Computed values

## ZrCoGe (space group Pnma)
r2SCAN+DMFT at 600 K with a fixed double counting, paramagnetic, from the conductivity under 0.5 eV results
plasma energy of the conductivity under 0.5 eV by DMFT: 3.16 eV

## HfTi2O6 (space group C2/m)
r²SCAN results
volume: 11.5 Å³/atom

## Ag2SiP2 (space group I-42d)
r²SCAN results
energy of formation: -0.11 eV/atom

## cinnabar-type mercuric selenide (space group P3221)
r²SCAN results
density: 8.34 g/cm³
energy above competing phases: -155 meV/atom
cohesive energy: 1.76 eV/atom
expt.: HgSe (F-43m): cohesive energy = 344 kJ/mol (heats of formation); HgSe (tiemannite, F-43m): density = 8.3 g/cm³

## BeIn2O4 (space group Pnma)
r²SCAN results
net moment: 0.00 μB/atom

## Au4InSb3 (space group P-6m2)
r2SCAN+rVV10 results
ratio of the second-greatest to the greatest of the three principal plasma energies: 1
share of sunlight that a flat surface absorbs: 25 %
transmittance of daylight through a film 10 nm thick: 21 %
plasmonic quality −ε1/ε2 at 633 nm: 0.74
reflectance at 633 nm: 72 %
contrast of the reflectance between polarisations at 633 nm: 5 points

## La4CoSn (space group C2/m)
GGA-PBEsol results
volume: 28.2 Å³/atom

## Hf8C5 (space group R-3m)
r2SCAN, Reuss's bound at 300 K results
Reuss bulk modulus at 300 K by r2SCAN: 172.7 GPa

## Mg3ZnS4 (space group P-43m)
HSE results
lattice thermal conductivity in its best direction at 300 K by the Boltzmann equation in HSE06: 17.82 W/(m K)

## PdCu5Al2 (space group P-4m2)
r2SCAN, for the best-conducting or the mean polarisation results
remark: above a zero of ε1 at 2.63 eV that is too damped to count
energy of the lowest plasmon for the best-conducting or the mean polarisation: 17.97 eV

## BiAsTeSe2 (space group R3m)
HSE06+D3 results
net moment: 0.00 μB/atom

## NiAs-type IrSb
r²SCAN results
bulk modulus: 178 GPa

## Na2HgI4 (space group I-42m)
r²SCAN results
electronic permittivity: 3.56

## RbMg4P3 (space group R-3m)
strained cells' levels (r2SCAN, without spin-orbit coupling) results
electrons' deformation potential: 3.8 eV

## Ca2AgGa7 (space group P-4m2), (111) surface plane
r²SCAN results
surface energy: 0.85 J/m2

## Zr8C3N4 (space group C2/m)
r²SCAN results
density: 6.82 g/cm³
energy above competing phases: 24 meV/atom
cohesive energy: 7.33 eV/atom
states at Fermi level: 0.18 per eV per atom

## Zn4Te3S (space group P-43m)
r²SCAN results
shear modulus: 27 GPa
Young's modulus: 70 GPa

## ScRu3Al2 (space group Cmmm)
r2SCAN, with independent particles results
film's extinction coefficient k at 193 nm: 2.12
film's refractive index n at 193 nm: 1.69

## VW3 (space group Immm), (010) surface plane
r²SCAN results
surface energy: 3.44 J/m2

## Cu4TiS4 (space group I-42m)
TASK results
calculated excess of the least direct gap over the band gap in TASK: 0.29 eV

## Mg2HgTe3 (space group Cc), (010) surface plane
r²SCAN results
surface energy: 0.26 J/m2

## Sc4PdZn3 (space group P4/mmm)
r²SCAN results
energy of formation: -0.54 eV/atom

## HfTi4N (space group C2/c)
GGA-PBEsol results
net moment: 0.00 μB/atom

## rocksalt lutetium monosulfide
r²SCAN results
bulk modulus: 111 GPa

## Cu2MgGeTe4 (space group I-42m)
r²SCAN results
density: 5.36 g/cm³
energy above competing phases: 27 meV/atom
cohesive energy: 3.14 eV/atom

## Ni4GaGe3 (space group Pmc21), (130) surface plane, no spin
r²SCAN results
surface energy: 1.15 J/m2

## A15 trimolybdenum silicide (space group Pm-3n)
r²SCAN results
volume: 14.6 Å³/atom
expt.: volume = 14.58 Å³/atom (diffraction)

## L12 TaRh3
r²SCAN results
density: 14.10 g/cm³
energy above competing phases: -104 meV/atom
cohesive energy: 6.72 eV/atom
states at Fermi level: 0.47 per eV per atom

## Nd2Pt2O7 (space group Fd-3m)
HSE results
energy of formation: -1.97 eV/atom

## ScTa4C5 (space group I4/m)
r2SCAN, intrinsic part, bands filled at 300 K results
spin Hall conductivity in r2SCAN with the spin along its own flow: 44 ħ/e S/cm
spin Hall conductivity in r2SCAN: -155 ħ/e S/cm

## Sc4C3 (space group I-43d)
r²SCAN results
electron-phonon coupling λ with 0.1 holes per atom in r2SCAN: 0.39
logarithmic mean energy of the phonons that couple with 0.1 holes per atom in r2SCAN: 27.4 meV
superconducting temperature by anisotropic theory with 0.1 holes per atom in r2SCAN: 0.8 K
superconducting temperature with 0.1 holes per atom in r2SCAN: 1.0 K

## In3GaO6 (space group Ia-3)
r2SCAN with the gap of HSE06, with independent particles results
film's extinction coefficient k at 365 nm: 0.02
film's refractive index n at 365 nm: 2.22